DFT results

- HfSiC2 [P3m1]: PBEsol bulk modulus K 173 GPa
- AgMo3 [P4/mmm]: PBE bulk modulus K 179 GPa
- half-Heusler YNiBi [F-43m]: PBEsol bulk modulus K 91 GPa
- 2H-SnS2 [P-3m1], -0.5% biaxial strain in the (0001) plane: PBE+D3(BJ) bulk modulus K 37 GPa [observed: SnS2 (berndtite, P-3m1): bulk modulus 29 GPa (single crystal, isothermal, linear P-V fit to 5 GPa, static compression)]
- CaMg3O4 [Pm-3m]: PET-OMAD-S (machine-learned potential) bulk modulus K 142 GPa
- IrRhAl2 [P3m1]: PBEsol bulk modulus K 177 GPa
- Ir2CuAl [P3m1]: r2SCAN bulk modulus K 237 GPa
- ordered HgTe0.75Se0.25 [P-43m]: PBE bulk modulus K 36 GPa
- TaNbRu2 [P4/mmm]: PBEsol bulk modulus K 255 GPa
- fcc Pt: PBEsol bulk modulus K 293 GPa [observed: bulk modulus 278.3 GPa (298 K, isothermal)]
- TiTaNbC3 [I4mm]: PBEsol bulk modulus K 312 GPa
- cubic Ti3Sb: PBEsol bulk modulus K 130 GPa
- AuCu3-type LaBi3: LDA bulk modulus K 63 GPa
- α-GeTe [R3m], at 2 GPa: PBEsol bulk modulus K 55 GPa [observed: GeTe (R3m) at ambient pressure: bulk modulus 49.9 GPa]
- LaAgPb2 [P4/nmm]: PET-OMAD-S (machine-learned potential) bulk modulus K 51 GPa
- ordered YAs0.25P0.75 [Pm-3m]: LDA bulk modulus K 95 GPa
- AgLa [Pm-3m]: MACE-MPA-0 (machine-learned potential) bulk modulus K 48 GPa [observed: bulk modulus 48.9 GPa (270 K, from measured elastic constants)]
- LuAuSn [F-43m]: PBEsol bulk modulus K 96 GPa
- zinc-blende BeSe: PET-OMAD-S (machine-learned potential) bulk modulus K 76 GPa [observed: bulk modulus 92.2 GPa (zinc blende (B3), powder, 300 K)]
- TiNbN2 [P-6m2]: PET-OMat-S (machine-learned potential) bulk modulus K 281 GPa
- HfPd2In [Fm-3m]: PBEsol bulk modulus K 165 GPa
- CaTiO3 [R-3]: PBEsol bulk modulus K 148 GPa [observed: CaTiO3 (Pnma): bulk modulus 179 GPa]
- B4 MgSe: PET-OMAD-S (machine-learned potential) bulk modulus K 49 GPa [observed: MgSe (Fm-3m): bulk modulus 62.8 GPa (powder, energy-dispersive X-ray diffraction under pressure)]
- cubic BN, -4.5% biaxial strain in the (001) plane: PBEsol bulk modulus K 496 GPa [observed: unstrained BN (zinc blende, F-43m): bulk modulus 395 GPa (single crystal, 295 K, x-ray diffraction in diamond anvil cell)]
- rock-salt SnAs [Fm-3m]: r2SCAN bulk modulus K 72 GPa
- cubic BaSnO3 [Pm-3m], at 5 GPa: PBEsol bulk modulus K 176 GPa [observed: BaSnO3 (Pm-3m) at ambient pressure: bulk modulus 145.8 GPa (polycrystal, 95% dense, ultrasonic pulse-echo)]
- TaV3 [Fm-3m]: PBEsol bulk modulus K 196 GPa
- Cu [Fm-3m], at 6 GPa: PET-OMAD-S (machine-learned potential) bulk modulus K 183 GPa [observed: Cu (Fm-3m) at ambient pressure: bulk modulus 133 GPa (298 K)]
- ZrInN2 [P4/mmm], 1 + 1 superlattice: PBEsol bulk modulus K 201 GPa
- Na [Im-3m], at 4 GPa: PBEsol bulk modulus K 21 GPa [observed: Na (bcc, Im-3m) at ambient pressure: bulk modulus 6.8 GPa (298 K)]
- SrHgO2 [R-3m]: PET-OMAD-S (machine-learned potential) bulk modulus K 60 GPa
- sudburyite (PdSb) [P63/mmc]: MACE-MPA-0 (machine-learned potential) bulk modulus K 101 GPa